First-principles data

With PET-OMat-S (machine-learned potential), we obtain for AlCrMn in P4/nmm an average volume per atom of 12.0 Å3/atom.

Calculations on 2H-GaP with PBEsol (remark: without LO-TO splitting) yield a highest-frequency Γ mode without LO–TO splitting of 366 cm^-1. Measurements on GaP (F-43m) find a highest zone-centre phonon of 366 cm⁻¹ (300 K, infrared reflectivity).

With PBEsol, we obtain for GaRhTi in P63/mmc a bulk modulus B of 184 GPa.

With HSE06, we obtain for Hg2MgS3 in Cc (+3.6% [010] uniaxial strain) (remark: without LO-TO splitting) a highest-frequency Γ mode without LO–TO splitting of 332 cm^-1.

Calculations on ordered In0.25Ga0.75Te0.75Se0.25 in P3m1 with rVV10 yield a G_Hill of 13.97 GPa, an E_VRH of 35.56 GPa, an elastic modulus C11 of 63.03 GPa, an elastic modulus C12 of 18.04 GPa, an elastic modulus C13 of 11.67 GPa and an elastic modulus C33 of 35.88 GPa.

Calculations on GePt2Zn2 in P-3m1 with SevenNet-0 (machine-learned potential) yield an elastic modulus C44 of 32.27 GPa, a Poisson's ratio (Voigt–Reuss–Hill average) of 0.418, a longitudinal acoustic velocity (polycrystalline average) of 3.774 km/s, a polycrystalline transverse sound velocity of 1.416 km/s and a Debye temperature ΘD from the average sound velocity of 186.0 K.

With r2SCAN, we obtain for HfLuNbO6 in P-31c a total (electronic + ionic) dielectric constant of 29.0.

Calculations on Na2SiS3 in Cmc21 (on the lattice of Ag2SiS3) with r2SCAN+D3(BJ)-ATM (remark: without LO-TO splitting) yield a highest-frequency Γ mode without LO–TO splitting of 652 cm^-1.